YLuO3 [P-3m1] (2 + 2 superlattice) was studied in GGA-PBE (remark: doubtful), where its mean electron effective mass equals 0.47 electron masses. Within PBE+D3(BJ), a two-dimensional (2D) nanosheet of Bi2Se3 (180°-twisted bilayer, Se-on-Se stacking) is found to have a binding energy of the two layers of 0.215 J/m². TiMoSiGe [#187] (superlattice with 2/2 periodicity) was studied in PET-OMAD-S (machine-learned potential), where its bulk modulus equals 147 GPa. Within GGA-PBEsol, AgAu [P3m1] (2 + 2 superlattice) is found to have a computed band gap of 0.00 eV. Within GGA-PBEsol, ordered Hf0.5Ti0.5PdCdZn [#25] (superlattice with 2/2 periodicity) is found to have a density of 9.928 g/cm³, a mean distance to the nearest neighbour of 2.735 Å, a lattice constant a of 3.124 Å, a lattice constant b of 4.630 Å, a lattice constant c of 18.38 Å and a mean distance from Ti to its 12 nearest neighbours of 2.869 Å. In experiments on Al (Fm-3m), the volume is 16.41 Å³/atom (diffraction). Within PET-OMAD-S (machine-learned potential), Al [Fm-3m] is found to have a volume of 16.2 Å³ per atom. Within SevenNet-l3i5 (machine-learned potential), ordered Mo0.5W0.5AlN2 [#156] (superlattice with 1/1 periodicity) is found to have an elastic constant C44 of 42.00 GPa. ordered Zr0.5Ti0.5TaW [#51] (superlattice with 1/1 periodicity) was studied in EAM (force field), where its bulk modulus equals 185 GPa.